Calculated properties

- LaSbOSe2(100) surface (space group P4/nmm, no. 129), slab thickness = 8.1 Å: PBE theoretical minimum vertical band gap 0.855 eV [experiment: bulk LaSbOSe2 (P4/nmm): band gap 1.0 eV (powder, diffuse reflectance)]